Computed values

We ran HSE06+D3 on Te2Se (R3m) (at 1 GPa) and found that its unit-cell edge length a is 4.006 Å, its c is 19.04 Å, its density is 6.290 g cm⁻³, its mean nearest-neighbour (NN) spacing is 2.860 Å, its shortest Se–neighbor distance in the first coordination shell is 2.807 Å and its maximum first-shell bond length around selenium is 2.807 Å. We ran GGA-PBEsol on Fe2CoNi (P4/mmm) and found that its unit-cell edge length a is 2.875 Å, its c is 5.308 Å, its density is 8.677 g cm⁻³, its mean nearest-neighbour (NN) spacing is 2.427 Å, its shortest Fe–neighbor distance in the first coordination shell is 2.426 Å and its maximum first-shell bond length around iron is 2.875 Å. We ran r²SCAN on Y4Sb3S (Pmm2) and found that its unit-cell edge length a is 4.262 Å, its b lattice parameter is 7.292 Å, its c is 7.382 Å, its density is 5.450 g cm⁻³, its mean nearest-neighbour (NN) spacing is 3.030 Å and its shortest Y–neighbor distance in the first coordination shell is 2.993 Å. We ran GGA-PBEsol on CuCr2S4 (copper thiochromite) (I4_1/amd) ((001)-plane biaxial strain: -1%) and found that its unit-cell edge length a is 6.848 Å, its c is 9.585 Å, its density is 4.371 g cm⁻³, its mean nearest-neighbour (NN) spacing is 2.250 Å, its shortest S–neighbor distance in the first coordination shell is 2.214 Å and its maximum first-shell bond length around sulfur is 2.351 Å. When ZnY2Pd3 (P4/mmm) ((001)-plane biaxial strain: -2%) is calculated with r²SCAN (remark: doubtful: the k-mesh, or the interpolation on it, may be too coarse), the unit-cell edge length a is 3.364 Å, the c is 9.937 Å, the mean nearest-neighbour (NN) spacing is 2.856 Å, the shortest Pd–neighbor distance in the first coordination shell is 2.727 Å, the maximum first-shell bond length around palladium is 2.997 Å and the ε_⊥ (normal to the (001) plane) is 2.959 %. We ran HSE on Li2BaGeS3Se (Cm) and found that its unit-cell edge length a is 8.247 Å, its b lattice parameter is 9.415 Å, its c is 6.286 Å, its density is 3.557 g cm⁻³, its mean nearest-neighbour (NN) spacing is 2.420 Å and its conventional-cell β is 130.2 degrees. In the lab, C10H12N2 (Cc) shows a = 5.113, b = 16.402, c = 10.171 Å (single crystal, 100 K, single-crystal X-ray diffraction, on the paper's own axes). When C10H12N2 (Cc) (under 1 GPa) is calculated with r2SCAN+D3(BJ), the unit-cell edge length a is 4.790 Å, the b lattice parameter is 16.52 Å, the c is 9.864 Å, the density is 1.372 g cm⁻³, the mean nearest-neighbour (NN) spacing is 1.126 Å and the shortest H–neighbor distance in the first coordination shell is 1.037 Å. We ran r²SCAN on YNiCuZn (R3m) (uniaxial [11-20] strain of +1%) and found that its unit-cell edge length a is 4.158 Å, its c is 13.48 Å, its density is 6.778 g cm⁻³, its mean nearest-neighbour (NN) spacing is 2.515 Å, its shortest Ni–neighbor distance in the first coordination shell is 2.427 Å and its maximum first-shell bond length around nickel is 2.993 Å. In experiments on unstrained Cu3AsSe4 (I-42m), a = 5.57, c = 10.957 Å (298 K) and the density is 5.61 g/cm³. When Cu3AsSe4 (I-42m) (+1% biaxial strain in the (110) plane) is calculated with r²SCAN, the unit-cell edge length a is 5.570 Å, the c is 11.17 Å, the density is 5.574 g cm⁻³, the mean nearest-neighbour (NN) spacing is 2.400 Å, the shortest Se–neighbor distance in the first coordination shell is 2.388 Å and the maximum first-shell bond length around selenium is 2.472 Å. Experiment gives Te (rhombic (as listed), metallic) at ambient pressure a density of 6.25 g/cm³. We ran GGA-PBEsol on Te (Pm-3m) (at 3 GPa) and found that its unit-cell edge length a is 3.102 Å, its density is 7.096 g cm⁻³, its mean nearest-neighbour (NN) spacing is 3.102 Å, its shortest Te–neighbor distance in the first coordination shell is 3.102 Å, its maximum first-shell bond length around tellurium is 3.102 Å and its relative change in volume ΔV/V_0 is -4.466 %. In the lab, La2ZnPtO6 (P21/c) shows a = 5.594, b = 5.688 Å (X-ray powder Rietveld, on the paper's own axes). When La2ZnPtO6 (P21/c) is calculated with GGA-PBEsol, the unit-cell edge length a is 5.540 Å, the b lattice parameter is 5.716 Å, the c is 9.627 Å, the density is 8.447 g cm⁻³, the mean nearest-neighbour (NN) spacing is 2.100 Å and the conventional-cell β is 125.1 degrees. We ran r²SCAN on Si2CGe (Pmc2_1) ((100)-plane biaxial strain: -1%) and found that its unit-cell edge length a is 3.454 Å, its b lattice parameter is 6.032 Å, its c is 5.666 Å, its density is 3.962 g cm⁻³, its mean nearest-neighbour (NN) spacing is 2.026 Å and its shortest C–neighbor distance in the first coordination shell is 1.903 Å. When TaTi2S2Se4 (Cm) ((001)-plane biaxial strain: -1%) is calculated with r2SCAN+D3(BJ), the unit-cell edge length a is 5.963 Å, the b lattice parameter is 10.32 Å, the c is 6.072 Å, the density is 5.833 g cm⁻³, the mean nearest-neighbour (NN) spacing is 2.476 Å and the shortest Ta–neighbor distance in the first coordination shell is 2.426 Å. Measurements on C6H6BIO2 (P-1) find a = 4.913, b = 7.259, c = 11.19 Å (single crystal, 193 K, single-crystal X-ray diffraction, on the paper's own axes). When C6H6BIO2 (P-1) is calculated with HSE06+D3, the unit-cell edge length a is 4.867 Å, the b lattice parameter is 7.197 Å, the c is 11.13 Å, the density is 2.127 g cm⁻³, the mean nearest-neighbour (NN) spacing is 1.177 Å and the shortest B–neighbor distance in the first coordination shell is 1.364 Å. We ran r2SCAN+D3(BJ) on C7H5IO2 (P2_1) (under 4.5 GPa) and found that its unit-cell edge length a is 3.640 Å, its b lattice parameter is 5.655 Å, its c is 14.16 Å, its density is 2.828 g cm⁻³, its mean nearest-neighbour (NN) spacing is 1.198 Å and its maximum first-shell bond length around hydrogen is 1.083 Å. When In4Ga2N3As3 (P3m1) is calculated with r²SCAN, the unit-cell edge length a is 3.794 Å, the c is 19.17 Å, the density is 6.014 g cm⁻³, the mean nearest-neighbour (NN) spacing is 2.262 Å, the shortest As–neighbor distance in the first coordination shell is 2.375 Å and the maximum first-shell bond length around arsenic is 2.669 Å. We ran r²SCAN on IrCuZnGa (I-4m2) ((001)-plane biaxial strain: +1.2%) and found that its unit-cell edge length a is 3.867 Å, its c is 7.180 Å, its density is 12.09 g cm⁻³, its mean nearest-neighbour (NN) spacing is 2.638 Å, its shortest Zn–neighbor distance in the first coordination shell is 2.638 Å and its maximum first-shell bond length around zinc is 2.734 Å. When Ag2InBi3 (Amm2) is calculated with r²SCAN, the unit-cell edge length a is 3.445 Å, the b lattice parameter is 5.091 Å, the c is 18.24 Å, the density is 9.941 g cm⁻³, the mean nearest-neighbour (NN) spacing is 2.992 Å and the shortest Bi–neighbor distance in the first coordination shell is 3.040 Å. We ran r²SCAN on Bi3As5Te6 (Pm) ((001)-plane biaxial strain: +1%) and found that its unit-cell edge length a is 7.294 Å, its b lattice parameter is 4.225 Å, its c is 14.17 Å, its density is 6.847 g cm⁻³, its mean nearest-neighbour (NN) spacing is 2.784 Å and its shortest Bi–neighbor distance in the first coordination shell is 2.796 Å. When TaNbWRu3 (P4mm) is calculated with r²SCAN, the unit-cell edge length a is 2.990 Å, the c is 10.47 Å, the density is 13.49 g cm⁻³ and the mean nearest-neighbour (NN) spacing is 2.681 Å. When Pb4Sn3S6Se (Cm) (under 1 GPa) is calculated with GGA-PBEsol, the unit-cell edge length a is 13.68 Å, the b lattice parameter is 4.122 Å, the c is 12.37 Å, the density is 6.972 g cm⁻³, the mean nearest-neighbour (NN) spacing is 2.874 Å and the shortest Sn–neighbor distance in the first coordination shell is 2.794 Å. We ran r2SCAN+rVV10 on V4ZrS10 (P-3m1) ((0001)-plane biaxial strain: -2%) and found that its unit-cell edge length a is 3.291 Å, its c is 28.89 Å, its density is 3.771 g cm⁻³, its mean nearest-neighbour (NN) spacing is 2.391 Å, its shortest S–neighbor distance in the first coordination shell is 2.365 Å and its maximum first-shell bond length around sulfur is 2.495 Å. When Pd6SbTe2 (I4mm) (under 5 GPa) is calculated with r²SCAN, the unit-cell edge length a is 4.051 Å, the c is 20.14 Å, the density is 10.20 g cm⁻³, the mean nearest-neighbour (NN) spacing is 2.674 Å, the shortest Pd–neighbor distance in the first coordination shell is 2.553 Å and the maximum first-shell bond length around palladium is 2.872 Å. When Ge2H12B2N2 (P2_1/c) (under 2 GPa) is calculated with r2SCAN+rVV10, the unit-cell edge length a is 4.278 Å, the b lattice parameter is 7.085 Å, the c is 10.80 Å, the density is 2.288 g cm⁻³, the mean nearest-neighbour (NN) spacing is 1.253 Å and the shortest B–neighbor distance in the first coordination shell is 1.212 Å. We ran HSE06+D3 on C10H10Cl2CdN6O2 (P-1) ((001)-plane biaxial strain: -1.2%) and found that its unit-cell edge length a is 3.704 Å, its b lattice parameter is 6.407 Å, its c is 14.32 Å, its density is 2.156 g cm⁻³, its mean nearest-neighbour (NN) spacing is 1.277 Å and its shortest H–neighbor distance in the first coordination shell is 1.007 Å. When C6H8N10O10 (P-1) is measured, a = 6.713, b = 6.77, c = 8.138 Å (173 K, X-ray diffraction, on the paper's own axes). When C6H8N10O10 (P-1) ((010)-plane biaxial strain: +0.8%) is calculated with HSE06+D3, the unit-cell edge length a is 6.752 Å, the b lattice parameter is 6.714 Å, the c is 8.242 Å, the density is 1.821 g cm⁻³, the mean nearest-neighbour (NN) spacing is 1.203 Å and the shortest H–neighbor distance in the first coordination shell is 1.021 Å. When ordered Hf0.5Ti0.5GeO4 (I-4) ((001)-plane biaxial strain: -0.8%) is calculated with r²SCAN, the unit-cell edge length a is 4.740 Å, the c is 10.46 Å, the density is 7.061 g cm⁻³, the mean nearest-neighbour (NN) spacing is 1.816 Å, the shortest Hf–neighbor distance in the first coordination shell is 2.073 Å and the maximum first-shell bond length around hafnium is 2.264 Å. We ran r²SCAN on WIrO4 (Cmmm) and found that its unit-cell edge length a is 6.552 Å, its b lattice parameter is 6.705 Å, its c is 3.043 Å, its density is 10.93 g cm⁻³, its mean nearest-neighbour (NN) spacing is 1.972 Å and its shortest W–neighbor distance in the first coordination shell is 1.923 Å. When Ge2SnSSe2 (C2) is calculated with r²SCAN, the unit-cell edge length a is 6.942 Å, the b lattice parameter is 13.01 Å, the c is 3.893 Å, the density is 5.176 g cm⁻³ and the mean nearest-neighbour (NN) spacing is 2.617 Å. Experiment gives AgZnF3 (Pm-3m) a = 3.98 Å (cubic perovskite). When AgZnF3 (Pm-3m) is calculated with r²SCAN, the unit-cell edge length a is 3.991 Å, the density is 6.016 g cm⁻³ and the mean nearest-neighbour (NN) spacing is 2.161 Å. We ran r2SCAN+D3(BJ) on ordered W0.75Mo0.25S1.75Te0.25 (P3m1) and found that its unit-cell edge length a is 3.210 Å, its c is 25.20 Å, its density is 7.379 g cm⁻³ and its mean nearest-neighbour (NN) spacing is 2.434 Å. We ran HSE on Al2SSe2 (I4_1md) (uniaxial [110] strain of -1.2%) and found that its unit-cell edge length a is 6.967 Å, its c is 11.27 Å, its density is 2.964 g cm⁻³, its mean nearest-neighbour (NN) spacing is 2.286 Å, its shortest S–neighbor distance in the first coordination shell is 2.203 Å and its maximum first-shell bond length around sulfur is 2.203 Å.